Simulation summary

Within LDA, WMo3SeTe7 (Pm) (+1% uniaxial strain along [100]) is found to have a density of states within about 0.4 eV of the Fermi level of 0.368 states/eV per atom. Within PBEsol, Ru2AlO4 (Fd-3m, #227) (lattice parameters set to Fe2AlO4 values) (remark: doubtful) is found to have a density of states within about 0.4 eV of the Fermi level of 0.521 states/eV per atom and a spin polarisation near the Fermi level of -30.21 %. V2WTiO8 (Pm) was studied in LDA+U, where its density of states within about 0.4 eV of the Fermi level equals 0.173 states/eV per atom, its spin polarisation near the Fermi level equals 53.76 % and its largest spin moment on one atom equals 1.713 μB. Fe2Co3PtNi6 (Pm, #6) (+2% biaxial (010) strain at constant perpendicular cell length) was studied in PBEsol, where its density of states within about 0.4 eV of the Fermi level equals 1.098 states/eV per atom, its spin polarisation near the Fermi level equals -55.86 %, its largest spin moment on one atom equals 2.792 μB and its mean in-plane stress, positive in tension equals 8.801 GPa. RuV2NbO8 (Cm) (+2.25% uniaxial strain along [001]) was studied in PBE, where its density of states within about 0.4 eV of the Fermi level equals 0.329 states/eV per atom, its spin polarisation near the Fermi level equals 49.19 % and its largest spin moment on one atom equals 0.819 μB. Within PBEsol, Zr4Cr2C3N3 (P4mm, #99) (FM spin arrangement) is found to have a density of states within about 0.4 eV of the Fermi level of 0.393 states/eV per atom, a spin polarisation near the Fermi level of 34.46 % and a largest spin moment on one atom of 1.991 μB. Within LAK, Ag10Cu2Sn3Sb (Pm) is found to have a density of states within about 0.4 eV of the Fermi level of 0.243 states/eV per atom. Within LAK, NiCoSi4 (R-3m, #166) (pressurized to 16 GPa) is found to have a density of states within about 0.4 eV of the Fermi level of 0.157 states/eV per atom. Fe3Co8Pd (P2/m, #10) was studied in PBE, where its density of states within about 0.4 eV of the Fermi level equals 1.062 states/eV per atom, its spin polarisation near the Fermi level equals -45.91 % and its largest spin moment on one atom equals 2.660 μB. Ge4S5Se3 (P3m1, #156) (sheared by +2.4% between the [1-100] and [0001] axes) was studied in PBE+D3(BJ), where its density of states within about 0.4 eV of the Fermi level equals 0.185 states/eV per atom, its energy relative to the unstrained cell equals 0.391 meV/atom and its shear stress equals 0.253 GPa. Within PBE, Ta4NiAl11 (C222) (-2% biaxial strain in the (001) plane) is found to have a density of states within about 0.4 eV of the Fermi level of 0.365 states/eV per atom. Within LDA, HfFe6Ge6-type LuMn6Sn6 is found to have a density of states within about 0.4 eV of the Fermi level of 0.655 states/eV per atom, a spin polarisation near the Fermi level of 1.19 % and a largest spin moment on one atom of 2.030 μB. When LuMn6Sn6 (P6/mmm) is measured, the ordered moment is 2.14 μB (for Mn, 2 K, neutron diffraction). Within PBE, Au3PdCu4Sn4 (Amm2, #38) (uniaxial ε_[100] = -2.25%, ε_⊥ = 0) is found to have a density of states within about 0.4 eV of the Fermi level of 0.312 states/eV per atom and a uniaxial stress, positive in tension of -3.977 GPa. Within rev-vdW-DF2, CaPb2 (P63/mmc, #194) is found to have a density of states within about 0.4 eV of the Fermi level of 0.456 states/eV per atom. Within r2SCAN+D3(BJ), Pt5SSe6Te3 (P3m1, #156) is found to have a density of states within about 0.4 eV of the Fermi level of 0.316 states/eV per atom. Within GFN1-xTB (tight binding), Mo3ReS8 (Pmm2, #25) (+2% biaxial (010) strain at constant perpendicular cell length) (remark: doubtful: it relaxed to a cell whose proportions differ from the given one's by over 8%) is found to have a density of states within about 0.4 eV of the Fermi level of 0.232 states/eV per atom, an energy relative to the unstrained cell of 7.828 meV/atom and a mean in-plane stress, positive in tension of 3.462 GPa. Within RPBE, Li2ZnO4 (I41/amd, #141) is found to have a density of states within about 0.4 eV of the Fermi level of 1.216 states/eV per atom. Within r2SCAN+rVV10, L12 Pt3Mn (Pm-3m) (no spin) is found to have a density of states within about 0.4 eV of the Fermi level of 1.810 states/eV per atom and an energy relative to the ferromagnetic start of 2630 meV per Mn atom. Within r²SCAN, PtFe (R-3m) (remark: not the ground state) is found to have a density of states within about 0.4 eV of the Fermi level of 0.853 states/eV per atom and a largest spin moment on one atom of 3.017 μB. Experimentally, PtFe (chemically ordered) has an ordered moment of 2.8 μB (for Fe, neutron diffraction). Within LDA, Pd3ZnO4 (Pm-3n, #223) is found to have a density of states within about 0.4 eV of the Fermi level of 0.221 states/eV per atom. Hf7CN6 (R-3m, #166) (under biaxial strain of +2% in the (0001) plane) was studied in r²SCAN, where its density of states within about 0.4 eV of the Fermi level equals 0.281 states/eV per atom, its energy relative to the unstrained cell equals 14.18 meV/atom and its mean in-plane stress, positive in tension equals 9.808 GPa. WNbSe2Te2 (P3m1, #156) (under biaxial strain of -0.8% in the (0001) plane) was studied in rev-vdW-DF2 (remark: doubtful), where its density of states within about 0.4 eV of the Fermi level equals 0.499 states/eV per atom. HfTi2W3N6 (P3m1, #156) (under biaxial strain of -2% in the (0001) plane) was studied in r²SCAN, where its density of states within about 0.4 eV of the Fermi level equals 0.338 states/eV per atom, its energy relative to the unstrained cell equals 17.50 meV/atom and its mean in-plane stress, positive in tension equals -14.00 GPa. Ru11Ir (Pmm2, #25) was studied in r²SCAN, where its density of states within about 0.4 eV of the Fermi level equals 0.781 states/eV per atom.